DFT (PBE) predicts that monoclinic SnCs$_{2}$Se$_{3}$ (C2/m, No. 12) has a mass density of 4.00 g/cm3, an energy above the convex hull of competing phases of -39 meV atom⁻¹ and an E$_{coh}$ per atom of 3.03 eV atom⁻¹.
DFT (PBE) predicts that trigonal Ir$_{2}$ThP$_{2}$ (P3$_{1}$21, No. 152) has a formation energy of -0.91 eV atom⁻¹.
r²SCAN+rVV10 gives monoclinic WCeO$_{3}$N (Cc, No. 9) a volume of 13.8 Å³ per atom.
DFT (r2SCAN) gives NaFe2Pt3 (P6/mmm) a volume of 17.2 Å³ per atom.
DFT (r2SCAN) predicts that orthorhombic HfSO$_{7}$Se (Pmn2$_{1}$, No. 31) has a magnetic moment of 0.00 μ_B/atom.
DFT (r2SCAN) gives cubic Rb$_{2}$MoO$_{4}$ (dirubidium molybdate) (Fd$\bar{3}$m, No. 227) a formation energy of -2.21 eV atom⁻¹. In experiments on Rb2MoO4 (C2/m), the formation enthalpy is -1493.7 kJ/mol.
r²SCAN+rVV10 predicts that monoclinic MoLuBO$_{6}$ (P2$_{1}$, No. 4) has a volume of 11.1 Å³ per atom.
DFT (PBE) gives tetragonal Tl$_{7}$Ho$_{9}$ (I$\bar{4}$2m, No. 121) a mass density of 10.74 g/cm3, an energy above the convex hull of competing phases of 42 meV atom⁻¹ and an electronic DOS g(E$_{F}$) of 0.91 per eV per atom.
PBEsol with the coupling to phonons gives rhombohedral Ba$_{2}$N (dibarium nitride) (R$\bar{3}$m, No. 166) a Sommerfeld coefficient of 9.90 mJ/(mol K²).
PBE0 predicts that monoclinic CdAgCa$_{2}$O$_{4}$ (C2/m, No. 12) has a magnetic moment of 0.00 μ_B/atom.
r²SCAN+U predicts that hexagonal Ti2I3Cl3 (P-62m, #189) has a maximum atomic magnetic moment μ$_{max}$ of 0.79 Bohr magnetons and a J$_{s}$ of 0.00 T.
DFT (r2SCAN) gives tetragonal Be$_{2}$Fe$_{2}$Si (I4/mmm, No. 139) (no spin) a formation energy of -0.06 eV atom⁻¹.
DFT (r2SCAN) predicts that tetragonal CdCuPd$_{2}$ (P4/mmm, No. 123) has a magnetic moment of 0.00 μ_B/atom.
r²SCAN+U gives orthorhombic MnGaO$_{4}$H$_{2}$ (Fdd2, No. 43) a maximal altermagnetic spin-splitting energy of 0.29 eV, an average altermagnetic spin splitting of 0.106 eV and an E(lowest non-altermagnetic order) − E(lowest altermagnetic order) of 5.8 meV per magnetic atom.
DFT (r2SCAN) gives TlZnVO4 (Cc) a K$_{0}$ of 38 GPa.
r²SCAN+rVV10 predicts that trigonal RhSCl (P$\bar{3}$m1, No. 164) has a formation energy of -0.80 eV atom⁻¹.
r²SCAN+rVV10 gives hexagonal CrMn$_{2}$NaO$_{6}$ (P6$_{3}$/m, No. 176) a modulus of rigidity of 39 GPa and an E of 101 GPa.
r²SCAN+rVV10 gives trigonal Zn$_{2}$Au$_{2}$Eu$_{3}$Sb$_{4}$ (P$\bar{3}$m1, No. 164) a volume of 26.2 Å³ per atom.
DFT (r2SCAN) predicts that Si3O4F4 (C2) has a volume of 15.1 Å³ per atom.
DD-r²SCANH with spin-orbit coupling gives SrCuScSe3 (Cmcm) a computed band gap of 1.66 eV.
DFT (r2SCAN) predicts that tetragonal SnMnLu (P4/nmm, No. 129) has a magnetic moment of 0.00 μ_B/atom.
DFT (r2SCAN) predicts that tetragonal Na$_{2}$C$_{2}$ (disodium acetylide) (I4$_{1}$/amd, No. 141) has a volume of 25.0 Å³ per atom. Measurements on Na2C2 (I41/acd) find a volume of 18.01 Å³/atom (diffraction).
hybrid DFT (HSE06) predicts that monoclinic BeCu$_{2}$SiSe$_{4}$ (Pc, No. 7) has a computed band gap of 2.41 eV.
r²SCAN+rVV10 gives tetragonal SnSrF$_{4}$ (P4/nmm, No. 129) a mass density of 5.10 g/cm3, an energy above the convex hull of competing phases of 15 meV atom⁻¹ and an E$_{coh}$ per atom of 4.85 eV atom⁻¹.